Task: estimate the CHGNet 0.3.0 (machine-learned potential) result for orthorhombic Co₃Ir₂ [#71] (-1.5% biaxial strain in the (001) plane).
Answer: average volume per atom 12.2 Å³ per atom

Q: What does PET-MAD-S 1.6 (machine-learned potential) give for orthorhombic Al₂NiPt [#31] (-3% uniaxial strain along [010])?
A: The average volume per atom is 13.5 Å³ per atom.

Q: What does PBEsol give for orthorhombic AlGaNP [#25] (-1% biaxial strain in the (001) plane)?
A: The average volume per atom is 14.9 Å³ per atom.

Q: What does PBE give for orthorhombic NbW₃ [#40]?
A: The average volume per atom is 16.8 Å³ per atom.

Task: estimate the PBEsol result for trigonal AlGaInSb₃ [#156].
Answer: average volume per atom 30.8 Å³ per atom

Q: What does PBEsol give for orthorhombic Ge₂IrTi [#31]?
A: The average volume per atom is 15.8 Å³ per atom.

Q: What does PBEsol give for hexagonal B₄Ir₅ [#194] (+2% biaxial strain in the (0001) plane)?
A: The average volume per atom is 11.1 Å³ per atom.

Task: estimate the PBE result for orthorhombic ordered W₀.₈Mo₀.₂ [#69] (-1.5% biaxial strain in the (100) plane).
Answer: average volume per atom 15.8 Å³ per atom

Task: estimate the LDA result for MgZnO2 [R3m] (at 12 GPa).
Answer: average volume per atom 10.6 Å³ per atom

Q: What does PBE give for In3Ag5O4 [C2/m]?
A: The average volume per atom is 20.4 Å³ per atom.

Q: What does GFN1-xTB (tight binding) give for InGa4As5 [R3m] (at 8 GPa)?
A: The average volume per atom is 21.9 Å³ per atom.

Task: estimate the r2SCAN result for orthorhombic FFeO [#31] (-1.2% biaxial strain in the (001) plane).
Answer: average volume per atom 10.8 Å³ per atom

Task: estimate the PBEsol result for monoclinic FeLi₂O₃ [#12] (+2% biaxial strain in the (001) plane).
Answer: average volume per atom 8.2 Å³ per atom

In experiments on AlO3Y (P63/mmc) at ambient pressure, the volume is 12.34 Å³/atom (diffraction).
Q: What does LDA give for cubic perovskite AlO₃Y (at 20 GPa)?
A: The average volume per atom is 9.0 Å³ per atom.

Q: What does PBE give for cubic Bi₄Co₃Er₃ [#220]?
A: The average volume per atom is 22.6 Å³ per atom.

Q: What does r2SCAN give for tetragonal C₅Nb₂Zr₃ [#139]?
A: The average volume per atom is 12.4 Å³ per atom.

Measurements on unstrained Ge (Fd-3m) find a volume of 22.64 Å³/atom (298 K, diffraction).
Q: What does GFN1-xTB (tight binding) give for Ge-IV (+1.5% biaxial strain in the (110) plane)?
A: The average volume per atom is 23.0 Å³ per atom.

As measured, unstrained Na2O3Se (P21/c) has a volume of 14.03 Å³/atom (293 K, diffraction).
Task: estimate the PET-OMat-S (machine-learned potential) result for trigonal Na₂O₃Se [#150] (+0.75% biaxial strain in the (0001) plane).
Answer: average volume per atom 15.2 Å³ per atom

Task: estimate the GFN1-xTB (tight binding) result for GaAlP2 [R3m].
Answer: average volume per atom 21.9 Å³ per atom

Q: What does PBEsol give for orthorhombic FeNa₂O₃ [#36] (+1% biaxial strain in the (001) plane)?
A: The average volume per atom is 14.1 Å³ per atom.

Experimentally, In2O3 (R-3c) has a volume of 12.61 Å³/atom (diffraction).
Task: estimate the MS2 result for corundum-type In2O3 [R-3c].
Answer: average volume per atom 12.8 Å³ per atom

Task: estimate the r2SCAN result for tetragonal Ba₃HfO₉Sn₂ [#123] (-3% biaxial strain in the (001) plane).
Answer: average volume per atom 13.7 Å³ per atom

When Co (Fm-3m) is measured, the volume is 11.17 Å³/atom (diffraction).
Q: What does EAM (force field) give for bcc Co?
A: The average volume per atom is 11.1 Å³ per atom.

Q: What does PET-OMAD-S (machine-learned potential) give for Mg2Sn2Se3S [I4/mmm] (at 1 GPa)?
A: The average volume per atom is 22.6 Å³ per atom.

Task: estimate the PBE result for orthorhombic ordered InP₀.₇₅As₀.₂₅ [#38].
Answer: average volume per atom 27.2 Å³ per atom

Task: estimate the MACE-MPA-0 (machine-learned potential) result for Hg4ZnS5 [R3m] (-2.4% biaxial strain in the (10-10) plane).
Answer: average volume per atom 25.1 Å³ per atom

Task: estimate the PBE result for orthorhombic AlAsInSb [#25] (-1% biaxial strain in the (001) plane).
Answer: average volume per atom 29.2 Å³ per atom

Task: estimate the r2SCAN result for orthorhombic Ca₃N₄SrZn₂ [#38] (-0.75% biaxial strain in the (001) plane).
Answer: average volume per atom 16.7 Å³ per atom

Task: estimate the PBE+U result for TlVO2F2 [P21].
Answer: average volume per atom 17.0 Å³ per atom

Q: What does MACE-MPA-0 (machine-learned potential) give for trigonal ordered MgS₀.₅Te₀.₅ [#156]?
A: The average volume per atom is 28.7 Å³ per atom.

In experiments on Br3GaLa3 (Pm-3m), the volume is 32.03 Å³/atom (diffraction).
Q: What does PET-OMat-S (machine-learned potential) give for cubic Br₃GaLa₃ [#221]?
A: The average volume per atom is 33.1 Å³ per atom.

Task: estimate the LDA result for orthorhombic ordered Hf₀.₇₅Ti₀.₂₅O₂ [#25].
Answer: average volume per atom 10.3 Å³ per atom